At the HSE06@PBE level, Ge$_{2}$CO$_{6}$ in C222 shows a calculated direct gap E$_{g}$,dir of 5.356 eV.
At the PBEsol+D3(BJ) level, AlN in F$\bar{4}$3m (+1.5% uniaxial strain along [111]) shows a calculated direct gap E$_{g}$,dir of 4.203 eV. In the lab, AlN (F-43m) shows a smallest direct gap of 5.93 eV (film, spectroscopic ellipsometry).
According to GGA-PBE, ZrSiO$_{4}$ in P2/c has a calculated direct gap E$_{g}$,dir of 3.818 eV.
At the GW (G0W0 from PBE) level, α-LiAlO$_{2}$ (-0.75% biaxial strain in the (0001) plane) shows a calculated direct gap E$_{g}$,dir of 9.532 eV.
At the GGA-PBEsol level, rock salt MgO (+1% biaxial strain in the (001) plane) shows a calculated direct gap E$_{g}$,dir of 4.503 eV. Experimentally, unstrained MgO (Fm-3m) has a band gap of 7.8 eV.
According to GW (G0W0 from PBE), cubic BaTiO3 in Pm-3m (+3% uniaxial strain along [111]) has a calculated direct gap E$_{g}$,dir of 3.028 eV. In the lab, unstrained BaTiO3 (Pm-3m) shows a band gap of 3.41 eV (thermal gap from high-temperature equilibrium conductivity (above 600 C), conductivity minimum vs PO2).
At the HSE level, In3Ga3As5Sb in Pm (+2.25% shear strain between [001] and [010]) (remark: doubtful: the gap is so narrow that the bands may be crossed or inverted) shows a calculated direct gap E$_{g}$,dir of 0.120 eV.
According to LDA, Pb$_{3}$ZrTi$_{2}$O$_{9}$ in Pmm2 (+2% biaxial strain in the (010) plane) has a calculated direct gap E$_{g}$,dir of 2.195 eV.
At the GGA-PBEsol level, CsGeI$_{2}$Br in Pmmm shows a calculated direct gap E$_{g}$,dir of 1.843 eV.
According to HSE, Si$_{3}$Ge$_{5}$ in Pm has a calculated direct gap E$_{g}$,dir of 1.024 eV.
According to HSE06@PBE, vacancy-ordered double perovskite Cs$_{2}$SnCl$_{6}$ (+1.5% biaxial strain in the (001) plane) has a calculated direct gap E$_{g}$,dir of 4.024 eV. In experiments on unstrained Cs2SnCl6 (vacancy-ordered double perovskite, Fm-3m), the band gap is 3.9 eV.
According to r²SCAN, Ba$_{4}$SrSn$_{5}$O$_{15}$ in P4/mmm has a calculated direct gap E$_{g}$,dir of 2.210 eV.
At the HSE level, β-quartz SiO$_{2}$ (at 5 GPa) shows a calculated direct gap E$_{g}$,dir of 7.559 eV. When SiO2 (P42/mnm) at ambient pressure is measured, the optical gap is 8.75 eV (single crystal, 290 K, optical absorption threshold).
At the GGA-PBE level, Ge$_{4}$Sn$_{2}$S$_{4}$TeSe in Amm2 shows a calculated direct gap E$_{g}$,dir of 0.679 eV.
At the HSE06@PBE level, HfGeSi$_{4}$N$_{8}$ in Pm (-1.2% biaxial strain in the (001) plane) shows a calculated direct gap E$_{g}$,dir of 4.109 eV.
At the RPBE+D3 level, a sheet of BiSbSeTe$_{2}$ (+0.8% uniaxial strain in its plane, at right angles to a shortest lattice vector) shows a calculated direct gap E$_{g}$,dir of 1.063 eV.
According to B3LYP, SrMnBi2 in I-4m2 (+2.25% uniaxial strain along [110], other dimensions held) (remark: doubtful: the step to a band edge, which was taken from another method's bands, may not hold here) has a calculated direct gap E$_{g}$,dir of 1.041 eV.
According to GGA-PBEsol, K2WO4 in C2/m (at 3 GPa) has a calculated direct gap E$_{g}$,dir of 5.009 eV.
According to HSE06@PBE, Cd$_{4}$HgTe$_{5}$ in P3m1 has a calculated direct gap E$_{g}$,dir of 0.893 eV. In experiments on Cd4HgTe5 (alloy, F-43m), the band gap is 1.05 eV (300 K, optical transmission).
According to GW (G0W0 from PBE), InAlN$_{2}$ in P3m1 has a calculated direct gap E$_{g}$,dir of 1.705 eV. In experiments on Al0.5In0.5N (alloy, wurtzite, P63mc), the optical gap is 2.56 eV (film, sputtered on sapphire, degenerate n-type 10^20-10^21 cm-3, Burstein-Moss shifted).
At the HSE06@PBE level, LiBaLaTeO$_{6}$ in F$\bar{4}$3m shows a calculated direct gap E$_{g}$,dir of 5.685 eV.
At the revTPSS level, VO$_{2}$ in Pmc2$_{1}$ (remark: not the ground state) shows a calculated direct gap E$_{g}$,dir of 0.614 eV.
According to GGA-PBE, Sc$_{5}$InN$_{6}$ in C2/m has a calculated direct gap E$_{g}$,dir of 0.964 eV.
At the rev-vdW-DF2 level, chalcopyrite InGaP$_{2}$ shows a calculated direct gap E$_{g}$,dir of 1.040 eV. Measurements on Ga0.5In0.5P (alloy, F-43m) find a band gap of 1.98 eV.
At the HSE03 level, K$_{2}$Na$_{2}$H$_{4}$SeS$_{3}$ in Cm (+4.5% shear strain between [100] and [010]) shows a calculated direct gap E$_{g}$,dir of 3.714 eV.
At the PBE0 level, Al$_{2}$NP in P3m1 shows a calculated direct gap E$_{g}$,dir of 0.940 eV.
At the GGA-PBE level, Sc$_{2}$InAl$_{2}$N$_{5}$ in Immm (+3% uniaxial strain along [100]) shows a calculated direct gap E$_{g}$,dir of 1.775 eV.
According to GW (G0W0 from PBE), NaNbO3 in R3m has a calculated direct gap E$_{g}$,dir of 4.919 eV. Experiment gives NaNbO3 (Pbcm) a smallest direct gap of 4.45 eV (295 K, spectroscopic ellipsometry).
According to r²SCAN, NaTaSO$_{2}$ in P4/mmm (+1% biaxial strain in the (110) plane) has a calculated direct gap E$_{g}$,dir of 1.671 eV.
According to PBE0, ScAlGaN$_{3}$ in Cm has a calculated direct gap E$_{g}$,dir of 4.882 eV.
At the r²SCAN level, a sheet of MoSSe (-1% biaxial strain in its plane) shows a calculated direct gap E$_{g}$,dir of 1.706 eV.
According to LDA, Na2TaNbO6 in P4/m (+3% biaxial strain in the (001) plane) has a calculated direct gap E$_{g}$,dir of 1.834 eV.